PET-OMAD-S (machine-learned potential) gives Ir2Ni2Cu2AlGa5 [I4mm, tetragonal] (external pressure of 4 GPa) a volume per atom of 12.6 Å^3/atom.
PET-OMAD-S (machine-learned potential) gives Ga2B2N3As [R3m] a volume per atom of 10.6 Å^3/atom.
HSE06 gives InGa6N4As3 [R3m, rhombohedral] (-0.5% biaxial strain parallel to (0001)) a volume per atom of 16.4 Å^3/atom.
PET-OMAD-S (machine-learned potential) gives HgZn2S2Te [P3m1] a volume per atom of 23.8 Å^3/atom.
PBEsol gives V4CrMn [P4/mmm, tetragonal] (+1.2% biaxial strain parallel to (100)) a volume per atom of 12.4 Å^3/atom.
r2SCAN predicts that Pd2Cu3In3 [P-62m, hexagonal] has a volume per atom of 16.7 Å^3/atom.
PET-OMAD-S (machine-learned potential) predicts that GeSi2O6 [C222] (-1.6% biaxial strain in the (001) plane) has a volume per atom of 14.5 Å^3/atom.
HSE06 predicts that trisodium hexafluoroaluminate [I4/mmm, tetragonal] has a volume per atom of 14.5 Å^3/atom. In the lab, Na3AlF6 (P21/c) shows a volume of 11.75 Å³/atom (diffraction).
r²SCAN+D3(BJ)-ATM gives YGe3 [Cmcm, orthorhombic] (+2% biaxial strain parallel to (100)) a volume per atom of 20.9 Å^3/atom.
r2SCAN gives Si3GeC6 [Cm, monoclinic] a volume per atom of 9.9 Å^3/atom.
rVV10 predicts that C4H3N3 [Pc] (at 3 GPa) has a volume per atom of 9.0 Å^3/atom. In the lab, C4H3N3 (Pc) at ambient pressure shows a volume of 10.74 Å³/atom (158 K, diffraction).
PET-OMat-S (machine-learned potential) gives Pd2Pt4Ge3 [Amm2, orthorhombic] ([010] axis strained uniaxially by +2%) a volume per atom of 15.8 Å^3/atom.
HISS predicts that Ti2IrAl5 [C2/m, monoclinic] has a volume per atom of 15.1 Å^3/atom.
r2SCAN predicts that AuCuGaAl [F-43m, cubic] has a volume per atom of 15.0 Å^3/atom.
SevenNet-0 (machine-learned potential) predicts that SiGeO4 [Cmmm, orthorhombic] has a volume per atom of 8.9 Å^3/atom.
PET-MAD-S 1.6 (machine-learned potential) predicts that HfTa2AlC4 [P-1, triclinic] has a volume per atom of 11.1 Å^3/atom.